DFT results

| crystal | space group | system | theory | remark | result | expt. |
|---|---|---|---|---|---|---|
| monoclinic Ga$_{4}$Si$_{3}$GeTe$_{4}$ | Cm | - | rVV10 | - | shear modulus (Hill average) 21.95 GPa; Young's modulus (Hill average) 54.25 GPa; highest zone-centre vibration of the computed cell 416.4 cm⁻¹; energy of mixing from GaGeTe and GaSiTe in the R-3m structure 2.438 meV/atom; Poisson's ratio (Hill average) 0.236 | - |
| tetragonal HgZn$_{4}$S$_{5}$ | I$\bar{4}$m2 | - | DFT (r2SCAN) | without LO-TO splitting | highest zone-center phonon frequency 328 cm-1 | - |
| orthorhombic Hf$_{2}$Zn$_{2}$Sn | Cmmm | - | DFT (r2SCAN) | - | density 10.98 g/cm³; mean distance to the nearest neighbour 2.667 Å; lattice constant a 4.266 Å; lattice constant b 13.35 Å; lattice constant c 3.219 Å; mean distance from the Hf site to its 13 nearest neighbours 3.032 Å | - |
| V4ReMo3 | Fmmm | - | HISS | - | volume 14.0 Å³/atom | - |
| monoclinic SrMg$_{3}$SnN$_{4}$ | Cm | - | DFT (r2SCAN) | - | lowest optical phonon at the zone centre (negative if imaginary) 63.63 cm⁻¹; mean electronic relative permittivity 5.681; long-wavelength refractive index (mean over directions) 2.383 | - |
| cubic FeGa | Pm$\bar{3}$m | - | RPA@PBEsol | doubtful: it includes the strain energy of another functional's geometry | formation energy -0.08 eV/atom | - |
| rhombohedral tricalcium silicate | - | under biaxial strain of -3.6% in the (10$\bar{1}$0) plane, other dimensions fixed | DD-RSH-CAM | - | calculated smallest direct gap 6.774 eV | - |
| NaCl-type strontium selenide | - | - | DFT (r2SCAN) | - | volume 30.9 Å³/atom | volume 30.23 Å³/atom (diffraction) |
| orthorhombic Sr$_{2}$CdSb$_{2}$ | Cmc2$_{1}$ | - | PET-MAD-S 1.6 (machine-learned potential) | - | lowest optical phonon at the zone centre (negative if imaginary) 50.21 cm⁻¹ | - |
| tetragonal YOsGe$_{3}$ | I4mm | - | PBEsol+SOC | - | density of states within about 0.2 eV of the Fermi level 0.359 states/eV per atom | - |
| rhombohedral NaLi$_{2}$Sb | R3m | - | hybrid DFT (HSE06) | - | calculated band gap 1.12 eV | - |
| SrZnO2 | Pnma | - | r2SCAN+D4 | doubtful: it includes the strain energy of another functional's geometry | formation energy -2.36 eV/atom | - |
| tetragonal TiRhPtAl | I$\bar{4}$m2 | - | PET-OMat-S (machine-learned potential) | - | lowest optical phonon at the zone centre (negative if imaginary) 86.76 cm⁻¹ | - |
| cubic YZrAl$_{4}$ | F$\bar{4}$3m | - | DFT (LDA) | - | formation energy -0.56 eV/atom | - |
| BTaO4 | F-43m | - | LDA+U | without LO-TO splitting | highest zone-center phonon frequency 1187 cm-1 | - |
| tetragonal CaAg$_{2}$SnSe$_{4}$ | I$\bar{4}$ | - | DFT-PBEsol | - | bulk modulus 47 GPa | - |